Computed values

crystal & symmetry & theory & remark & heat of formation [eV/atom] & experiment \\
\hline
magnesium cobalt oxide MgCo4O5 & #156 & PBE+U & - & -1.62 & - \\
SrBa2F6 & P-3m1 & r²SCAN & - & -4.19 & - \\
Ge3Sn & #225 & LDA & - & 0.25 & - \\
Ge2O3 & #14 & LAK & - & -1.49 & - \\
Al2B3N4Sb & Cm & LDA & doubtful: it includes the strain energy of another functional's geometry & -0.91 & - \\
Zr2Pt3Se10 & P-3m1 & PBE+D3(BJ) & - & -0.76 & - \\
Cr-Ni-Al compound Cr3Ni9Al4 & #123 & GGA-PBE & - & -0.29 & - \\
lithium gallium oxide LiGaO2 & #194 & vdW-DF-C09 & - & -1.95 & - \\
AuScSSe & #25 & LDA & doubtful: it includes the strain energy of another functional's geometry & -1.08 & - \\
Zr2NiSiP & #12 & GGA-PBE & - & -1.07 & - \\
lead zirconium titanium oxide Pb3ZrTi2O9 & #6 & optB88-vdW & doubtful: it includes the strain energy of another functional's geometry & -2.66 & - \\
rutile GeO2 & #136 & LDA & doubtful & -2.10 & formation enthalpy = -138.7 kcal/mol (tetragonal, 298 K) \\
Nb4VN5 & I4/mmm & LDA & doubtful: it includes the strain energy of another functional's geometry & -1.38 & - \\
HfGe2SiO8 & #47 & GGA-PBEsol & - & -2.35 & - \\
tantalum niobium sulfide TaNbS4 & #164 & MACE-MPA-0 (machine-learned potential) & doubtful: it includes the strain energy of another functional's geometry & -1.03 & - \\
Ti-Rh-Cu compound Ti2RhCu & #123 & GGA-PBEsol & - & -0.41 & - \\
L12 TiPd3 & - & WC & - & -0.68 & TiPd3 (P63/mmc): formation enthalpy = -260 kJ/mol \\
gallium vanadium carbide GaVC2 & #186 & GGA-PBEsol & doubtful & 0.43 & - \\
GaAlNSb & P3m1 & LDA & - & -0.22 & - \\
RuTaO4 & Cmmm & SCAN & doubtful: it includes the strain energy of another functional's geometry & -2.15 & - \\
sodium yttrium gold iodide Na2YAuI6 & #225 & revPBE & - & -1.10 & - \\
copper calcium tin selenide Cu2CaSnSe4 & #121 & PET-OMAD-S+D3(BJ) (machine-learned potential) & doubtful: it relaxed to a cell whose proportions differ from the given one's by over 8% & -0.55 & - \\
Ni-Fe compound NiFe & #221 & GGA-PBEsol & - & 0.11 & - \\
Nb-Ta-Al compound NbTaAl10 & #149 & vdW-DF-cx & - & -0.18 & - \\
Fe-Pt-Ni compound Fe5Pt2Ni3 & #10 & GGA-PBEsol & - & -0.09 & - \\
Hf3CN2 & #164 & GGA-PBE & - & -1.55 & - \\
WPBr & #187 & MACE-MPA-0 (machine-learned potential) & doubtful: it includes the strain energy of another functional's geometry & 0.15 & - \\
Sn-Al compound SnAl4 & #139 & vdW-DF-cx & doubtful: it includes the strain energy of another functional's geometry & 0.08 & - \\
cadmium indium sulfide CdIn2S4 & #39 & r²SCAN & - & -0.76 & - \\
silver zinc titanium oxide Ag2ZnTiO4 & #164 & GGA-PBEsol & - & -1.37 & - \\
chromium molybdenum nitride CrMoN2 & #164 & PW91 & doubtful: it includes the strain energy of another functional's geometry & -0.69 & - \\
CuSbS2 & #62 & r²SCAN & doubtful: it includes the strain energy of another functional's geometry & -0.32 & formation enthalpy = -127 kJ/mol (at 298 K, by electromotive force measurements) \\